[r2SCAN+U+rVV10] YCu2O4 (yttrium copper oxide) (C2/c, no. 15): computed direct band gap = 0.82 eV
[HSE] ordered CuAlTe0.5S1.5 (C2, no. 5): computed direct band gap = 2.39 eV, computed band-gap energy (incl. SOC) = 2.35 eV
[HSE] inverse spinel NiFe2O4 (Imma): computed direct band gap = 3.00 eV
[HSE] MgAl2S4 (magnesium aluminum sulfide) (Pnma, no. 62): computed direct band gap = 4.10 eV, density = 2.56 g/cm^3, ΔE vs. competing phases = -32 meV atom⁻¹ [measured: optical gap = 4.33 eV (at 13 K, by optical absorption, on a single crystal)]